Calculated properties

Nb₂TaAs (space group I4̄), (100) slab, 10.3 Å thick film by BEEF-vdW => work function φ 4.06 eV
Hg3Zn3S4Se2 (space group Cm), Li substituting for Hg (site 2 of 3), 1 in 9 by DFT-r2SCAN => cell parameter a 14.99 Å, unit-cell edge length b 3.963 Å, unit cell dimension c 9.748 Å, ⟨dNN⟩ (dopant site, 4-fold coordination) 2.442 Å, ΔV_atom/V_atom -1.692 %
Sn₃Zr₂S₅Se₅ (space group P3m1), neutral vacant Zr site (Va(Zr)) (next to 3 S and 3 Se), supercell size: 45 atoms, reference: pure elements by r2SCAN+rVV10 => formation enthalpy 7.27 eV
ordered PtS₀.₅Se₁.₅, In substitutional on Pt (In(Pt)) (next to 6 Se) in a sheet, 1 out of 12 by DFT-r2SCAN (remark: doubtful) => work function φ 6.13 eV
HfZrPd4In2 (space group P-6m2), neutral Zr interstitial, 32-atom cell by DFT-r2SCAN => largest displacement of a host atom 0.704 Å
Ge2SSe (space group Pmc21), sheet, 4 layers by PBE0@PBE => calculated minimum direct energy gap 1.932 eV; vs observed: bulk Ge2SSe (alloy, Pnma): smallest direct gap 1.38 eV (polarised absorption and photoreflectance)
NpAsSe (space group P4/nmm), neutral vacant Se site (Va(Se)), supercell size: 24 atoms, reference: pure elements by PET-OMat-S (machine-learned potential) => formation enthalpy 3.29 eV
Ga₇P₆As (space group R3) by DD-r2SCANH => calculated width of the largest electronic gap close to EF 2.356 eV, calculated E_gap (HOMO-LUMO) 2.356 eV
TlCdBr3 (space group Pnma), (010) surface, 6.1 Å film by DFT-PBEsol => electron affinity χ 3.44 eV
W₆Ta₅Hf (space group C2/m), neutral vacant Ta site (Va(Ta)) (site 1 of 3), supercell size: 24 atoms, reference: pure elements by DFT-HSE06 (remark: doubtful: it includes the strain energy of another functional's geometry) => formation enthalpy 5.67 eV
VCrTlI₆ (space group P312), (112̄0) slab, 14.2 Å thick film by DFT-PBEsol => electron affinity χ 4.81 eV
Ag₃Pt₅ (space group Cm), neutral vacant Pt site (Va(Pt)) (site 1 of 3), 32-site supercell, μ_Pt at the Pt-rich limit by DFT-PBEsol => formation enthalpy 1.39 eV
Zn₂IrMg₂ (space group C2/c), (001) slab, 9.9 Å thick film by BLYP => density of electronic states g(E) within roughly 0.2 eV on either side of the Fermi level 0.334 states/eV per atom
L12 Rh₃Nb, (111) slab, 8.9 Å thick film by DFT-r2SCAN => work function φ 4.94 eV
Mo₂WSe₂Te₄ (space group P6̄m2), As substitutional on Te (As(Te)) (site 2 of 2), 1 out of 16 by rVV10 => substitution energy 0.65 eV
CuPt₂Co (space group P4/mmm), (110) slab, 7.6 Å thick film by DFT-r2SCAN => magnetic moment per atom 0.70 μB/atom